DFT results

At the an optimally tuned hybrid with spin-orbit coupling level, rocksalt barium oxide shows a theoretical band gap of 3.94 eV. Experiment gives it a band gap of 4.2 eV (single crystal).
According to PBEsol, C14 Laves phase ZrTc2 has a volume of 16.6 Å³/atom. Experiment gives it a volume of 17.01 Å³/atom (diffraction).
At the r²SCAN level, the scandium indium telluride ScInTe2 in R-3m shows a theoretical band gap of 0.00 eV.
According to r²SCAN+rVV10, the potassium indium antimonide K3InSb2 in Ibam has an energy of formation of -0.56 eV/atom.
At the a learned potential, on slabs that it relaxed and DFT didn't level, CrNi5 intermetallic in C2/m (face: (3 1 0)) shows a mean surface energy of the equilibrium shape, from slabs that a learned potential relaxed and DFT didn't of 2.64 J/m², a share of the equilibrium shape on its main form of face, from slabs that a learned potential relaxed and DFT didn't of 27 %, a flatness of the equilibrium shape, from slabs that a learned potential relaxed and DFT didn't of 1, an elongation of the equilibrium shape, from slabs that a learned potential relaxed and DFT didn't of 1.01, a sphericity of the equilibrium shape, from slabs that a learned potential relaxed and DFT didn't of 0.95 and a share of the equilibrium shape on {310}, from slabs that a learned potential relaxed and DFT didn't of 26 %.
At the RPBE level, a (1 1 2) slab of barium cobalt phosphide BaCo2P2 in I4/mmm (remark: on (112), next to Ba, Co and P) shows an energy of H2's fragments side by side in RPBE of -0.14 eV.
According to r²SCAN+rVV10, Mg2Ag6Ga intermetallic in P-62m has a shear modulus of 35 GPa and a Young's modulus of 93 GPa.
At the r²SCAN level, V6SnSi in Pm-3 shows a density of 6.75 g/cm³, an energy above competing phases of 48 meV/atom, a cohesive energy of 4.77 eV/atom and a states at Fermi level of 1.05 per eV per atom.
At the r²SCAN level, the copper scandium gallium oxide Cu8ScGa7O16 in C2/m shows a bulk modulus of 170 GPa.
According to PET-MAD, by classical dynamics, the barium strontium boride Ba2SrB18 in P4/mmm (temperature: 1600) has a mean linear thermal expansion from 300 K to 1600 K in dynamics under a universal potential of 6.8 10⁻⁶/K.
At the r²SCAN+rVV10 level, Rh2InSi in P4/mmm shows an energy of formation of -0.68 eV/atom.
According to the study of a defect (r²SCAN, against HSE06's band edges), substitutional nitrogen on the phosphorus site in ZnGaPS in R3m has a defect's formation energy in mid-gap, under the growth that favours it of 1.08 eV.